Calculated properties

PBEsol run on wurtzite ZnO (P63mc), +2.4% biaxial strain in the (10-10) plane, other dimensions held finished: hole mass (harmonic mean over directions) = 0.391 m_e, energy relative to the unstrained cell = 10.80 meV/atom, mean in-plane stress, positive in tension = 7.031 GPa; vs experiment: unstrained ZnO (P63mc): hole mass 0.59 m_e (overall value)
optB88-vdW run on Ti2Cu3 (I4/mmm), -0.5% biaxial strain in the (001) plane finished: net magnetic moment = 0.17 μB/atom
HSE06 run on ordered W0.5Mo0.5O3, ultrathin sheet, -0.8% biaxial strain in its plane finished: mean electron effective mass = 0.49 m_e
PBEsol run on Cs3FS (Pm-3m) finished: volume = 34.7 Å³/atom
TM run on ordered CdPbSb1.5P0.5 (C2) finished: density of states within about 0.2 eV of the Fermi level = 0.084 states/eV per atom
PBEsol run on C2Mn2Y (I4/mmm), spins ferromagnetic finished: volume = 11.4 Å³/atom
HSE06 run on ordered Cs0.2Na0.8Cl (Immm) finished: calculated smallest direct gap = 5.939 eV
r2SCAN-L run on Ca2PtRhSi2 (P21/m), +1.5% biaxial strain in the (001) plane, other dimensions held finished: density of states within about 0.4 eV of the Fermi level = 0.599 states/eV per atom
HSE06 run on Ba3C3N3Rh (P63/m), -1.6% uniaxial strain along [11-20] finished: calculated band gap = 1.02 eV
MACE-MPA-0 (machine-learned potential) run on Sc5Sb (Cmmm) finished: formation energy = -0.32 eV/atom
r2SCAN+SOC run on C12H4I4Se2S4 (P-1) (remark: doubtful: it includes the strain energy of another functional's geometry) finished: formation energy = 0.24 eV/atom
PET-MAD-S 1.6 (machine-learned potential) run on AgSn (R-3m) finished: volume = 21.8 Å³/atom
PBEsol+DMFT run on Fe2Rh4InGa (P4/mmm) finished: calculated band gap = 0.00 eV
HSE06 run on BrCsF2 (P63/mmc) finished: calculated band gap = 4.91 eV
HSE06 run on Cu2ZnSiTe3S (Pc) finished: volume = 24.6 Å³/atom
PBEsol run on AgCu3Si2Te8Zn2 (C2), -0.5% biaxial strain in the (010) plane finished: onset of strong absorption (10 per μm) = 1.231 eV, reflectance at 589 nm = 34.16 %, refractive index at 589 nm = 3.579, extinction coefficient at 589 nm = 0.881, refractive index at 193 nm = 1.431, extinction coefficient at 193 nm = 2.244
r2SCAN+D3(BJ)-ATM run on C2H8NO2P (P21/c) finished: hole mass (harmonic mean over directions) = 2.017 m_e
r²SCAN run on ordered Zr0.75Ti0.25Se2 (Cmmm) finished: formation energy = -1.36 eV/atom
PBEsol run on Al7As3Bi2P2 (R3m) finished: volume = 24.4 Å³/atom
revM11 run on C2H8CaN2O4Te2 (P21/c), at 8 GPa finished: calculated band gap = 8.95 eV
r2SCAN-L run on Zr4PdPt3Ge4 (Pm) finished: calculated band gap = 0.00 eV
PBEsol run on Bi2O2Se (I4/mmm) finished: mean electron effective mass = 0.16 m_e; vs experiment: electron mass 0.37 m_e (along c)
SCAN run on ordered Mg0.25Cd0.5Zn0.25Se (P1) finished: hole mass (harmonic mean over directions) = 0.362 m_e
TASK run on C20H13Br2As (P-1) finished: calculated band gap = 3.63 eV
r²SCAN run on Ge3VW4 (I4/mcm), -1.5% biaxial strain in the (001) plane finished: energy relative to the unstrained cell = 10.90 meV/atom, mean in-plane stress, positive in tension = -7.840 GPa
r²SCAN run on Zr3O (P6322) finished: lattice constant a = 5.651 Å, lattice constant c = 5.196 Å, density = 6.695 g/cm³, mean distance to the nearest neighbour = 2.273 Å; vs experiment: Zr3O (P6322): a = 5.617, c = 5.185 Å (powder, doped, neutron diffraction)
HSE06 run on Tl2NbO3F (I4mm) finished: density = 7.712 g/cm³, mean distance to the nearest neighbour = 2.206 Å, lattice constant a = 3.941 Å, lattice constant c = 15.77 Å, mean distance from the Tl site to its 9 nearest neighbours = 3.021 Å
HISS+SOC run on NiRuGe2 (P21/m) finished: calculated band gap = 0.00 eV
r²SCAN run on GaLiMn2O6 (R3), spins alternating (0001) planes finished: net magnetic moment = 0.00 μB/atom
HSE06 run on Mg2HgZnSeTe3 (Pmm2) finished: volume = 31.2 Å³/atom
HSE06+D3 run on ordered Si0.5Ge0.5SbSe3 (R-3), R-3 order with 100% unlike pairs finished: calculated band gap = 0.99 eV
HISS run on CoF6Mn (R-3) finished: calculated band gap = 3.11 eV